Simulation summary

Calculations on Ir3Ti3GeSi2 (space group P-6) with MACE-MPA-0 (machine-learned potential) yield a volume of 15 Å³ per atom.
Experiment gives unstrained AlLaO3 (Pm-3m) a volume of 11.08 Å³/atom (diffraction). Calculations on cubic perovskite AlLaO3 (-1% uniaxial strain parallel to [110]) with PBEsol yield a volume of 11 Å³ per atom.